{"formula": "h-boron nitride", "case": "P63/mmc symmetry prior to optimization", "xc": "rev-vdW-DF2", "calculated direct gap E_g,dir [eV]": 3.517, "measured": "BN (hexagonal (h-BN), P63/mmc): smallest direct gap = 6.4 eV (film, 300 K, photocurrent spectroscopy)"}
{"formula": "Sn3S4Se2", "sg": "Cm", "xc": "r2SCAN+D3(BJ)", "calculated direct gap E_g,dir [eV]": 1.418}
{"formula": "Sc2AlGaO6", "sg": "R3", "xc": "DFT (r2SCAN)", "calculated direct gap E_g,dir [eV]": 5.159}
{"formula": "SnSO4", "sg": "Pnma", "xc": "HSE06@PBE", "calculated direct gap E_g,dir [eV]": 5.171}
{"formula": "Na2Sr2CS", "sg": "P-6", "case": "+3% uniaxial strain along [0001]", "xc": "HSE03", "calculated direct gap E_g,dir [eV]": 0.471}
{"formula": "TiSi₂GeO₈", "sg": "P1̄", "case": "fixed SnSi₂GeO₈ cell", "xc": "mBJ", "calculated direct gap E_g,dir [eV]": 2.951}
{"formula": "SnZnO₂", "sg": "C2/m", "xc": "rev-vdW-DF2", "calculated direct gap E_g,dir [eV]": 0.766}
{"formula": "ZnTe", "sg": "P63mc", "case": "started as P63mc (form 1)", "xc": "AM05", "calculated direct gap E_g,dir [eV]": 1.471, "measured": "ZnTe (F-43m): band gap = 2.26 eV (298 K)"}
{"formula": "YLuSi₂O₇", "sg": "C2", "case": "uniaxial strain ∥ [010]: +2.25%, transverse dimensions constant", "xc": "HSE06@PBE", "calculated direct gap E_g,dir [eV]": 6.619}
{"formula": "wurtzite aluminum antimonide", "case": "under biaxial strain of +2.4% in the (0001) plane", "xc": "DFT (r2SCAN)", "calculated direct gap E_g,dir [eV]": 0.959, "measured": "unstrained AlSb (phase not stated): smallest direct gap = 2.3 eV (298 K, at zone centre)"}
{"formula": "Ca₂Mg₄SbBi₃", "sg": "Cm", "xc": "HSE06@PBE", "calculated direct gap E_g,dir [eV]": 1.290}
{"formula": "InGa₅N₆", "sg": "Cm", "case": "(001) plane strained biaxially by +2%, remaining dimensions unchanged", "xc": "HSE06@PBE", "calculated direct gap E_g,dir [eV]": 1.962}